| formula | space group | system | experimental value | method | remark | result |
|---|---|---|---|---|---|---|
| Sc2O2S | P-3m1 | - | - | TASK | - | electron effective mass 0.81 electron masses |
| CeFeGe$_{3}$ | I4mm, #107 | +1% uniaxial strain parallel to [001] | - | LDA | doubtful: the average over energy may be far from the value at the Fermi level itself, and can even change the other way | density of states within about 0.2 eV of the Fermi level 1.227 states/eV per atom |
| Rb$_{2}$TeCl$_{4}$I$_{2}$ | I4/mmm, #139 | at 4.5 GPa | - | r2SCAN | without LO-TO splitting | highest zone-center phonon 299 cm⁻¹ |
| K$_{3}$SbS$_{3}$ | R3m, #160 | - | - | r2SCAN | - | electron effective mass 0.81 electron masses |
| RuAlCl6 | R-3m | -2% uniaxial strain along [0001] | - | r²SCAN+rVV10 | not the ground state | largest spin moment on one atom 0.747 μB; energy relative to the unstrained cell 2.561 meV/atom; uniaxial stress, positive in tension -1.345 GPa |
| ordered Ba$_{0.25}$Sr$_{0.75}$Al$_{2}$ | P3m1, #156 | in the unit cell of BaCa$_{3}$Al$_{8}$ | - | r2SCAN | - | phonon-limited resistivity at 300 K 27.2 μΩ cm |
| ordered In₀.₂₅Ga₀.₂₅Al₀.₅P | P4̄2m | - | - | r2SCAN | - | long-wavelength refractive index (mean over directions) 2.893 |
| YAuIn | P-62m | - | - | PBEsol | without LO-TO splitting | highest zone-center phonon 172 cm⁻¹ |
| Zn$_{3}$PtSn$_{8}$ | Pm-3m, #221 | - | - | HSE06 | doubtful | density of states within about 0.4 eV of the Fermi level 0.452 states/eV per atom |
| K$_{4}$Pb$_{2}$S$_{2}$TeSe | Pm, #6 | - | - | r2SCAN | - | electron effective mass 0.43 electron masses |
| alpha-Sn | - | - | volume = 34.19 Å³/atom (diffraction) | r2SCAN | - | volume 35.4 Å³ per atom |
| ZnAl2SnO6 | P-3m1 | - | - | rev-vdW-DF2 | - | lowest optical phonon at the zone centre (negative if imaginary) 53.76 cm⁻¹ |
| In$_{2}$GeS | R-3m, #166 | - | - | PBEsol | - | elastic Debye temperature 188.6 K |
| SrMgO$_{2}$ | P3$_{1}$21, #152 | - | - | PBEsol | - | elastic Debye temperature 423.2 K |
| SrRhO$_{6}$I | P312, #149 | - | - | PBEsol | - | computed smallest direct gap 1.562 eV |
| In$_{4}$GaP$_{4}$As | Imm2, #44 | - | - | HSE12s | - | computed smallest direct gap 1.270 eV |
| cassiterite (SnO$_{2}$) | - | -3% uniaxial strain parallel to [001] | unstrained SnO2 (P42/mnm): volume = 11.92 Å³/atom (diffraction) | PBEsol | - | volume 12.1 Å³ per atom |
| BaLaH$_{5}$ | C2/c, #15 | - | - | HSE06 | - | computed band gap 2.56 eV |
| W3SSe5 | P3m1 | - | - | rVV10 | - | bulk modulus 48 GPa |
| alpha-quartz SiO$_{2}$ | P3$_{2}$21, #154 | at 3 GPa | SiO2 (α-quartz, P3121) at ambient pressure: band gap = 8.9 eV | WC | - | computed band gap 6.14 eV |
| NbVB$_{2}$ | Amm2, #38 | - | - | HSE06 | - | volume 10.1 Å³ per atom |
| MgCd$_{2}$Te$_{3}$ | P-3m1, #164 | - | - | WC | - | density of states within about 0.2 eV of the Fermi level 0.357 states/eV per atom |
| B2 NiAl | - | -2% uniaxial strain parallel to [110] | - | LDA | - | lowest optical phonon at the zone centre (negative if imaginary) 299.7 cm⁻¹ |
| YPdAlSi$_{2}$ | I-4m2, #119 | - | - | SevenNet-0 (machine-learned potential) | - | lowest optical phonon at the zone centre (negative if imaginary) -60.10 cm⁻¹ |
| W$_{3}$Cu$_{2}$Al$_{3}$ | P3m1, #156 | - | - | r2SCAN | - | resistivity from phonons at 300 K (in the basal plane) 63.11 μΩ cm; resistivity from phonons at 300 K (along c) 196.7 μΩ cm; electron-phonon coupling constant λ 0.679; electrons' mean free path at 300 K 2.533 nm |
| Rh$_{3}$PtAl$_{4}$ | Pmmm, #47 | at 6 GPa | - | r²SCAN+D3(BJ)+SOC | - | volume 13.0 Å³ per atom |
| Mn$_{2}$FeCoAl$_{8}$ | I4/mmm, #139 | - | - | SOGGA | - | formation energy -0.32 eV per atom |
| Pb$_{4}$CdTe$_{2}$Se$_{3}$ | Cm, #8 | - | - | HSE06 | - | volume 30.9 Å³ per atom |
| B$_{4}$AsN$_{3}$ | P-43m, #215 | - | - | HSE06 | - | volume 7.6 Å³ per atom |
| BaAsH | P21/m | - | - | rSCAN | - | hole mass (harmonic mean over directions) 0.316 m_e |
| ordered BeS$_{0.5}$Se$_{0.5}$ | I-42d, #122 | at 8 GPa | - | HSE06 | - | computed band gap 3.53 eV |
| TaNbPt$_{2}$Au$_{8}$ | C2/m, #12 | - | - | PET-OMat-S (machine-learned potential) | - | formation energy -0.09 eV per atom |